Computed values

PET-OMat-S (machine-learned potential) run on tetragonal Ti5Te4 in I4/m, no. 87, (0 0 1) surface plane, 5.6 Å thick layer finished: surface energy = 0.94 J/m²
PBEsol run on GeSe, neutral Se vacancy in a sheet, 36-atom cell finished: ionization energy = 4.23 eV
PBEsol run on monoclinic LaYTa2O8 in P2, no. 3 finished: lattice constant a = 5.198 Å, lattice constant b = 5.555 Å, lattice constant c = 5.379 Å
PBEsol run on zinc-blende InAs in F-43m, neutral As interstitial, 32-atom cell, As-rich (remark: doubtful: it includes the strain energy of another functional's geometry) finished: formation energy = 2.35 eV
PBEsol run on rhombohedral sodium bismuth sulfide (NaBiS2) in R-3m, no. 166, (11-20) surface plane, 4.0 Å thick layer finished: ionization energy = 4.87 eV
PBE run on CdNiO2, freestanding sheet finished: magnetic moment = 0.36 μB per atom
PBE run on monoclinic Sr2MgB2S6 in C2/m, no. 12, (1 0 0) surface plane, 9.7 Å thick layer (remark: doubtful: it includes the strain energy of another functional's geometry) finished: surface energy = 0.50 J/m²
MEAM (force field) run on D022 VNi3 in I4/mmm, no. 139 finished: volume = 12.0 Å³ per atom; vs experiment: volume 11.31 Å³/atom (diffraction)
r²SCAN run on trigonal Al6N5P in P3m1, no. 156, neutral H interstitial, 36-atom supercell (remark: doubtful) finished: density of states within about 0.4 eV of the Fermi level = 0.083 states/eV per atom
r²SCAN run on hexagonal MoRuN2 in P6_3/mmc, no. 194 finished: lattice constant a = 2.878 Å, lattice constant c = 11.10 Å
PBEsol run on tetragonal Ga2S2Te in I4_1md, no. 109, Hg atom occupying a Ga lattice site, 1/12 substitution finished: lattice constant a = 7.099 Å, lattice constant c = 10.26 Å, mean distance from the doped site to its 4 nearest neighbours = 2.631 Å, change in volume per atom = 1.437 %
PBE run on Li6SiWS8 in P-42m, neutral S vacancy (4-fold site), 32-atom cell (remark: doubtful: the average over energy may be far from the value at the Fermi level itself, and can even change the other way) finished: density of states within about 0.4 eV of the Fermi level = 0.288 states/eV per atom
PET-MAD-S 1.6 (machine-learned potential) run on rhombohedral AuAgI2 in R3m, no. 160, (11-20) surface plane, 4.6 Å thick layer finished: surface energy = 0.06 J/m²
PBEsol run on orthorhombic ordered CuHg0.5Zn0.5 in Pmmm, no. 47, (1 1 0) surface plane, 8.6 Å thick layer finished: surface energy = 1.04 J/m²
rev-vdW-DF2 run on trigonal Mn2P2As3Br3 in P31m, no. 157 finished: density = 4.692 g/cm³, mean distance to the nearest neighbour = 2.504 Å, lattice constant a = 6.830 Å, lattice constant c = 5.574 Å, mean distance from Br to its 2 nearest neighbours = 2.601 Å
LDA run on Ge5Si in Cm, neutral Ge vacancy (next to 3 Ge and 1 Si), 30-atom cell, Si-rich (remark: doubtful: it includes the strain energy of another functional's geometry) finished: formation energy = 3.17 eV
PBE run on thortveitite-type Cd2As2O7 in C2/m, (110) surface, 11.1 Å film finished: surface energy = 0.35 J/m²
PBEsol run on orthorhombic ordered Hf0.5Zr0.5N in Pmma, no. 51, C atom occupying a N lattice site (next to 4 Hf and 2 Zr), 1/16 substitution finished: density of states within about 0.4 eV of the Fermi level = 0.248 states/eV per atom
HSE06@PBE run on trigonal MgCd2ZnS4 in P3m1, no. 156, neutral antisite Cd on the Zn sublattice, (0001)-oriented, in-plane biaxial strain of +0.5%, supercell size 32 atoms finished: computed widest gap near the Fermi level = 2.634 eV, computed gap between filled and empty levels = 2.634 eV
r²SCAN run on GaAl2PAs2 in Cm, neutral Cu interstitial, 36-atom cell finished: largest shift of a host atom = 0.093 Å
PBE run on trigonal Ca2AsCl in P3m1, no. 156, neutral antisite Cl on the As sublattice, 36-atom supercell, +1.5% in-plane biaxial strain, (0001)-oriented in the ordered crystal's frame (remark: doubtful: the moment doesn't fit the electron count, so bands are partly filled on this k-mesh) finished: computed widest gap near the Fermi level = 1.058 eV, computed gap between filled and empty levels = 0.000 eV
PBEsol run on orthorhombic ordered Cd0.5Zn0.5F2 in Cmmm, no. 65, (1 0 0) surface plane, 13.9 Å thick layer finished: electron affinity = 5.91 eV
LDA run on FePdNi in Imm2, (010) surface, 3.5 Å film finished: magnetic moment = 1.41 μB per atom
PBEsol run on A15-type V3Ge, Si atom occupying a Ge lattice site, 1/8 substitution finished: substitution energy = -0.53 eV
SevenNet-l3i5 (machine-learned potential) run on trigonal TaNbCN in P3, no. 143, neutral Nb-site vacancy (3-fold site), 36-atom host supercell, chemical potentials taken from the elemental phases finished: formation energy = 4.29 eV
PBEsol run on anticotunnite rubidium sulfide, (0 1 0) surface plane, 5.0 Å thick layer finished: ionization energy = 2.25 eV
optB88-vdW run on rhombohedral ordered GaP0.5Sb0.5 in R-3m, no. 166, (11-20) surface plane, 7.4 Å thick layer finished: density of states within about 0.2 eV of the Fermi level = 0.413 states/eV per atom
r²SCAN run on orthorhombic InGa3Sb3As in Amm2, no. 38 finished: lattice constant a = 4.336 Å, lattice constant b = 8.686 Å, lattice constant c = 12.29 Å
PBE run on monoclinic Y2In2Sc4Al3GaN12 in C2, no. 5 finished: formation energy = -1.04 eV per atom
PBEsol run on Ga3AlO6 in Cm, neutral Ga vacancy (site 1 of 3), 30-atom cell finished: net spin moment of the cell = 3 μB, largest spin moment on one atom = 0.414 μB
PBE run on rhombohedral ordered Hf0.5Ti0.5C in R-3m, no. 166, (11-20) surface plane, 9.4 Å thick layer finished: work function = 3.58 eV
WC run on GaAl5N6 in P31m, (10-10) surface, 4.7 Å film finished: ionization energy = 5.43 eV